potassium bismuth tungstate (I-4, No. 82), in the unit cell of AgBiW2O8
functional: TASK
calculated band gap: 4.02 eV

CaLaZnSbO6 (Cm, No. 8)
functional: r2SCAN
calculated band gap: 3.25 eV

Ti2AlN MAX phase, -1% biaxial strain parallel to (0001)
functional: HSE06
calculated band gap: 0.00 eV
lab value: unstrained Ti2AlN (MAX phase, P63/mmc): band gap = 0 eV (a metal, no gap)

ScRhPt2 (P4/mmm, No. 123), +2% [100] uniaxial strain, lateral dimensions fixed
functional: OFR2
calculated band gap: 0.00 eV

SnHfSi2O8 (C2/m, No. 12)
functional: v2-sregTM
calculated band gap: 3.21 eV

Sn5Ge2Si3 (Imm2, No. 44), -0.8% biaxial strain parallel to (100)
functional: WC
calculated band gap: 0.00 eV

NaLi2H3I2ClBr3 (P1)
functional: DD-RSH-CAM+SOC
calculated band gap: 6.61 eV

LaIr2B2C (I4/mmm, No. 139)
functional: vdW-DF
calculated band gap: 0.00 eV

Sc3NiCu2 (Cmmm, No. 65), +1.5% biaxial strain parallel to (001)
functional: LDA
calculated band gap: 0.00 eV

Mo10AlSn (C2/m, No. 12)
functional: HSEsol+SOC
calculated band gap: 0.00 eV

In2BP3 (I-4m2), -1.5% biaxial strain in the (001) plane, other dimensions held
functional: M11
calculated band gap: 5.34 eV

Hf3ZrV4Sn4 (Amm2, No. 38)
functional: AM05
calculated band gap: 0.00 eV

In5P2Sb3 (I-4m2, No. 119)
functional: HSEsol
calculated band gap: 0.38 eV

La2Ag2O5 (C2/m, No. 12)
functional: HSE06
calculated band gap: 0.00 eV

CsRbLi2S2 (P4mm, No. 99)
functional: OFR2
calculated band gap: 3.00 eV

In2GaAlSe4 (C2), +1.5% biaxial strain in the (001) plane
functional: HISS
calculated band gap: 2.14 eV

AgAuSn (R-3m, No. 166)
functional: r2SCAN+rVV10
calculated band gap: 0.00 eV

Zr6Zn4InSn (I4/mmm)
functional: PBEsol
calculated band gap: 0.00 eV

CuIn2PSe2 (I-4m2, No. 119), at 8 gigapascals
functional: BLYP+SOC
calculated band gap: 0.00 eV

Zn2BN2Cl (C2/c)
functional: HSE06
calculated band gap: 3.79 eV

alpha-silver gallium oxide, shear strain of +4.5% between the [11-20] and [0001] directions
functional: HSE06
calculated band gap: 2.02 eV
lab value: unstrained AgGaO2 (3-layer polytype, R-3m): band gap = 2.5 eV (powder, diffuse reflectance)

Zr2Hf3Ir (R-3m)
functional: optB88-vdW
calculated band gap: 0.00 eV

SrCuSi3 (I4mm)
functional: HSE06
calculated band gap: 0.00 eV

Sr2TaNO3 (Cmcm, No. 63), -3.6% biaxial strain parallel to (010)
functional: HSE06
calculated band gap: 1.74 eV

Ni4ZnCuAl2 (Cmmm, No. 65)
functional: N12
calculated band gap: 0.00 eV

tellurium trioxide (R-3c, No. 167), -3% biaxial strain parallel to (0001)
functional: PBEsol
remark: doubtful: two programs disagree under PBEsol
calculated band gap: 1.30 eV
lab value: unstrained TeO3 (R-3c): optical gap = 3.1 eV (at an unstated temperature, by diffuse reflectance)

BaSrICl3 (R3m)
functional: TASK
calculated band gap: 7.06 eV

MgPbZnSnTe4 (P2/m, No. 10)
functional: revTPSS
calculated band gap: 0.00 eV

RuAl2 (Fddd)
functional: HSEsol
calculated band gap: 0.59 eV
lab value: band gap = 0.3 eV (polycrystal, 95% dense, Arrhenius fit of resistivity above 500 K)

Mn2Co3Al (Cmmm)
functional: HISS
remark: doubtful: the cell isn't fully relaxed
calculated band gap: 0.00 eV

Sc2InAlN4 (R-3m, No. 166)
functional: DD-r2SCANH
calculated band gap: 2.60 eV

LiInTe2 (R-3m)
functional: HSE06
calculated band gap: 0.25 eV
lab value: LiInTe2 (tetragonal, I-42d): band gap = 1.5 eV (direct)